{"formula": "Mo₄Pt", "sg": "#166", "xc": "PET-OMat-S (machine-learned potential)", "formation enthalpy [eV per atom]": 0.0}
{"formula": "zinc blende ZnS", "case": "biaxially strained by +1% in the (111) plane, cell otherwise fixed", "xc": "LDA", "strain energy per atom [meV atom⁻¹]": 2.376, "mean in-plane normal stress in the tension-positive convention [GPa]": 1.959}
{"formula": "BeZn₄S₂Se₃", "sg": "#160", "xc": "r2SCAN", "mean atomic volume [Å3/atom]": 20}
{"formula": "La₄Cu₃Ge", "sg": "#25", "case": "(001) plane strained biaxially by +0.8%", "xc": "PBEsol", "distance from La to its farthest first-shell neighbor [Å]": 3.149, "relative change in the (001) interplanar spacing [%]": -1.276}
{"formula": "BaAg₂SnS₄", "sg": "#23", "case": "uniaxial [010] strain of -3.6%, laterally clamped", "xc": "PBEsol", "strain energy per atom [meV atom⁻¹]": 5.727, "stress along the uniaxial loading direction (positive for tension) [GPa]": -2.260}
{"formula": "ZnCdN4F4", "sg": "C2/m", "xc": "HSE06+D3(BJ)", "mean atomic volume [Å3/atom]": 15}
{"formula": "Al₃GaO₆", "sg": "#7", "case": "+1% uniaxial strain parallel to [010]", "xc": "PBEsol", "softest optical mode frequency at q = 0 (negative if unstable) [cm-1]": 161.8, "relative permittivity ε_r (electronic contribution, averaged over directions)": 3.745, "static refractive index n(0) averaged over directions": 1.935}
{"formula": "ZrTi₃Ag₂Cu₂", "sg": "#107", "xc": "r2SCAN", "density [g cm⁻³]": 7.352, "average nearest-neighbour interatomic distance [Å]": 2.706, "unit-cell edge length a [Å]": 4.554, "lattice parameter c [Å]": 12.58, "mean bond length at the Ti site for 14-fold coordination [Å]": 2.965, "mean bond length at the Zr site for 14-fold coordination [Å]": 3.010}
{"formula": "Ti2CdN", "sg": "Cmcm", "xc": "r2SCAN", "remark": "without LO-TO splitting", "highest-frequency Γ mode without LO–TO splitting [cm-1]": 607}
{"formula": "SiGe3Te4I4", "sg": "P1", "xc": "BEEF-vdW", "mixing enthalpy with respect to C2/m SiTeI and C2/m GeTeI [meV atom⁻¹]": 2.320}
{"formula": "Ba2CuO2F", "sg": "R-3m", "xc": "DD-RSH-CAM", "calculated band gap [eV]": 5.4}
{"formula": "Nb₄CN", "sg": "#119", "xc": "PBEsol", "remark": "doubtful", "phonon contribution to the basal-plane electrical resistivity at 300 K [micro-ohm cm]": 77.57, "phonon-limited electrical resistivity ρ_c at 300 K [micro-ohm cm]": 198.7, "e-ph coupling constant": 0.991, "300 K electron mean free path [nm]": 1.345}
{"formula": "SeOF₂", "sg": "#1", "case": "under 1 GPa", "xc": "LDA", "calculated lowest direct band-gap energy E_dir [eV]": 3.253}
{"formula": "Ti₃InB₄", "sg": "#47", "xc": "MACE-MPA-0 (machine-learned potential)", "isotropic shear modulus μ (Hill approximation) [GPa]": 136.2, "aggregate Young's modulus Y (VRH) [GPa]": 328.6, "ν_H": 0.206, "polycrystalline P-wave velocity [km/s]": 8.036, "transverse sound velocity v_t of the polycrystalline aggregate [km/s]": 4.889, "Debye temperature from elastic constants [K]": 723.3}
{"formula": "Al₃InAsBi₃", "sg": "#25", "xc": "PBEsol", "bulk modulus B [GPa]": 46}
{"formula": "Ag₂SrI₄", "sg": "#12", "xc": "PBEsol", "electron band mass [m₀]": 0.27}
{"formula": "InScAl₃N₅", "sg": "#160", "case": "uniaxial [0001] strain of +2.4%, laterally clamped", "xc": "HSE12", "calculated band gap [eV]": 2.9}
{"formula": "MgAlGaO₄", "sg": "#74", "xc": "r2SCAN", "remark": "without LO-TO splitting", "highest-frequency Γ mode without LO–TO splitting [cm-1]": 759}
{"formula": "TaH", "sg": "#66", "xc": "vdW-DF3-opt2", "mean atomic volume [Å3/atom]": 10}
{"formula": "ScIn₂Al", "sg": "#123", "case": "fixed YIn₂Al cell", "xc": "rVV10", "calculated band gap [eV]": 0.0}
{"formula": "Y2Ag2Te3Se", "sg": "Cm", "xc": "PBEsol", "remark": "doubtful", "static dielectric constant ε_0": 20}
{"formula": "NaRbBi₂S₄", "sg": "#5", "xc": "PBEsol", "mean atomic volume [Å3/atom]": 28}
{"formula": "InAlN₂", "sg": "#122", "case": "-1% uniaxial strain parallel to [001]", "xc": "r2SCAN", "unit-cell edge length a [Å]": 4.726, "lattice parameter c [Å]": 9.091, "density [g cm⁻³]": 5.554, "average nearest-neighbour interatomic distance [Å]": 1.962, "minimum distance from In to its nearest neighbors [Å]": 2.164, "distance from In to its farthest first-shell neighbor [Å]": 2.164}
{"formula": "SnCd3Se2Te2", "sg": "R3m", "xc": "rVV10", "mean atomic volume [Å3/atom]": 28}
{"formula": "MgHgCdS₃", "sg": "#44", "xc": "r2SCAN+D3(BJ)-ATM", "electron band mass [m₀]": 0.17}
{"formula": "IrAg2Co3", "sg": "P2/m", "xc": "SevenNet-l3i5 (machine-learned potential)", "softest optical mode frequency at q = 0 (negative if unstable) [cm-1]": -37.19}
{"formula": "BaAuO₂", "sg": "#194", "case": "sheared by +2.25% between the [0001] and [112̄0] axes", "xc": "HSE06", "remark": "doubtful: the run may have ended in a false, metastable or unconverged electronic or spin state; without LO-TO splitting", "highest-frequency Γ mode without LO–TO splitting [cm-1]": 768}
{"formula": "open-framework Si (Si24)", "case": "(010) plane strained biaxially by -1%", "experiment": "unstrained Si (Fd-3m): volume = 20.02 Å³/atom (diffraction)", "xc": "GFN1-xTB (tight binding)", "mean atomic volume [Å3/atom]": 23}
{"formula": "Na₂AcYSe₄", "sg": "#10", "xc": "DD-RSH-CAM", "calculated lowest direct band-gap energy E_dir [eV]": 3.441}
{"formula": "Nb₂Mo₂V₃CrC₄", "sg": "#107", "xc": "r2SCAN", "electronic density of states near the Fermi level (within about 0.4 eV) [states/eV per atom]": 0.561, "highest Gamma-point phonon wavenumber of the calculated cell [cm-1]": 702.4, "mixing enthalpy with respect to P4mm NbMoCr₂C₂ and P4mm NbMoV₂C₂ [meV atom⁻¹]": -14.55}
{"formula": "CdHgZn₂Se₄", "sg": "#111", "case": "sheared by +3% between the [110] and [001] axes", "xc": "PBEsol", "remark": "without LO-TO splitting", "highest-frequency Γ mode without LO–TO splitting [cm-1]": 204}
{"formula": "AgLiHgSiS₄", "sg": "#82", "xc": "r2SCAN", "remark": "without LO-TO splitting", "highest-frequency Γ mode without LO–TO splitting [cm-1]": 516}